With HSE06@PBE, we obtain for BaSr$_{2}$O$_{3}$ (No. 164) (uniaxial ε_[0001] = -3%, ε$_{⊥}$ = 0) a theoretical lowest direct band-gap energy E$_{dir}$ of 4.240 eV.
Calculations on ordered Ge$_{1.5}$Si$_{1.5}$N$_{4}$ (No. 166) with HSE06@PBE yield a theoretical lowest direct band-gap energy E$_{dir}$ of 2.809 eV.
Calculations on Sc2H3P3O9 (P63/m) (+3.6% biaxial strain in the (0001) plane) with HSE03 yield a theoretical lowest direct band-gap energy E$_{dir}$ of 6.275 eV.
Calculations on GaAl$_{2}$N$_{3}$ (No. 8) ((010) plane strained biaxially by +1.5%, remaining dimensions unchanged) with DFT-LDA yield a theoretical lowest direct band-gap energy E$_{dir}$ of 3.156 eV. In experiments on GaAl2N3 (alloy, P63mc), the band gap is 4.87 eV (film, optical transmittance and reflectance).
With GGA-PBEsol, we obtain for CuAlSiO$_{4}$ (No. 24) (under 3 GPa pressure) a theoretical lowest direct band-gap energy E$_{dir}$ of 1.095 eV.
Calculations on CdZn$_{3}$S$_{2}$Se$_{2}$ (No. 156) (in the MgZn$_{3}$S$_{2}$Se$_{2}$ lattice) with PBE+D3 yield a theoretical lowest direct band-gap energy E$_{dir}$ of 0.913 eV.
With GGA-PBEsol, we obtain for Li6Hf2O7 (C2/c) (+3% biaxial strain in the (001) plane) a theoretical lowest direct band-gap energy E$_{dir}$ of 4.199 eV.
With HSE06@PBE, we obtain for CdGe$_{2}$I$_{6}$ (No. 164) a theoretical lowest direct band-gap energy E$_{dir}$ of 2.740 eV.
With GGA-PBE, we obtain for CsCuBr$_{3}$ (No. 20) (biaxially strained by -1.5% in the (010) plane) a theoretical lowest direct band-gap energy E$_{dir}$ of 0.362 eV.
With PBE0, we obtain for wurtzite InAs a theoretical lowest direct band-gap energy E$_{dir}$ of 0.849 eV. Experiment gives InAs (wurtzite, P63mc) a band gap of 0.44 eV (nanostructure, 300 K, polarized photocurrent spectroscopy).
With GGA-PBE, we obtain for SrPbTi2O6 (P4/mmm) a theoretical lowest direct band-gap energy E$_{dir}$ of 1.991 eV.
With HSE06@PBE, we obtain for BiSbO$_{4}$ (No. 14) (biaxially strained by -3% in the (001) plane) a theoretical lowest direct band-gap energy E$_{dir}$ of 2.785 eV.
Calculations on SrSnZr$_{2}$O$_{6}$ (No. 123) with HSE06@PBE yield a theoretical lowest direct band-gap energy E$_{dir}$ of 4.201 eV.
With LDA (VWN), we obtain for Ge2STe (Pm) (+1.6% biaxial strain in the (100) plane) a theoretical lowest direct band-gap energy E$_{dir}$ of 0.514 eV.
With GGA-PBE, we obtain for ordered W$_{0.5}$Mo$_{0.5}$O$_{3}$ (No. 99) (uniaxial strain ε = +0.8% along [100]) a theoretical lowest direct band-gap energy E$_{dir}$ of 0.197 eV.
Calculations on KAgO (No. 139) with GLLB-SC yield a theoretical lowest direct band-gap energy E$_{dir}$ of 3.797 eV.
Calculations on ordered AlP$_{0.75}$As$_{0.25}$ (No. 160) (sheared by +6.75% between the [1$\bar{1}$00] and [0001] axes) with HSE03 yield a theoretical lowest direct band-gap energy E$_{dir}$ of 2.439 eV.
Calculations on Hg$_{2}$Cd$_{2}$S$_{3}$Se (No. 156) (in the Hg$_{2}$Zn$_{2}$S$_{3}$Se lattice) with r2SCANh yield a theoretical lowest direct band-gap energy E$_{dir}$ of 0.894 eV.
Calculations on Pb2ZrTiO6 (R3m) with HSE06 hybrid DFT yield a theoretical lowest direct band-gap energy E$_{dir}$ of 4.198 eV.
Calculations on SiSn (P63mc) with GLLB-SC yield a theoretical lowest direct band-gap energy E$_{dir}$ of 0.523 eV.
With DFT-LDA, we obtain for cubic BaZrO$_{3}$ (initial space group: Pm-3m) a theoretical lowest direct band-gap energy E$_{dir}$ of 3.274 eV. In the lab, BaZrO3 (Pm-3m) shows a smallest direct gap of 5.3 eV (cubic perovskite, Gamma-Gamma).
With RPBE+SOC, we obtain for zinc-blende CdTe (F-43m) a theoretical lowest direct band-gap energy E$_{dir}$ of 0.443 eV. In the lab, it shows a band gap of 1.5 eV (sphalerite, at Γ).
With DFT-LDA, we obtain for Mg5S4Se (R3m) a theoretical lowest direct band-gap energy E$_{dir}$ of 2.676 eV.
With DFT-LDA, we obtain for BiSb$_{3}$Se$_{3}$Te$_{3}$ (No. 160) (biaxially strained by -0.75% in the (001) plane) (remark: doubtful: the gap is so narrow that the bands may be crossed or inverted) a theoretical lowest direct band-gap energy E$_{dir}$ of 0.143 eV.
Calculations on GaLuO3 (R32) with GGA-PBE yield a theoretical lowest direct band-gap energy E$_{dir}$ of 2.856 eV.
Calculations on RbTlO (No. 129) with PBE0@PBE yield a theoretical lowest direct band-gap energy E$_{dir}$ of 2.533 eV.
Calculations on MoSeTe (No. 186) (biaxially strained by -1.6% in the (0001) plane) with GLLB-SC yield a theoretical lowest direct band-gap energy E$_{dir}$ of 1.526 eV.
With HSE06@PBE, we obtain for Na3AgO (Pm-3m) (-1.6% biaxial strain in the (001) plane) a theoretical lowest direct band-gap energy E$_{dir}$ of 1.378 eV.
Calculations on InS (R3m) with TASK yield a theoretical lowest direct band-gap energy E$_{dir}$ of 1.842 eV. Experimentally, InS (Pnnm) has a smallest direct gap of 2.45 eV (single crystal, 290 K, electroreflectance).
With PBE+D3, we obtain for BiSbSe2I2 (P21/m) a theoretical lowest direct band-gap energy E$_{dir}$ of 1.291 eV.
Calculations on Zn$_{2}$InAl$_{3}$O$_{8}$ (No. 8) (biaxially strained by -4.5% in the (100) plane) with GGA-PBE yield a theoretical lowest direct band-gap energy E$_{dir}$ of 2.172 eV.
With GW (G0W0 from PBE), we obtain for tetragonal PbTiO$_{3}$ a theoretical lowest direct band-gap energy E$_{dir}$ of 3.793 eV.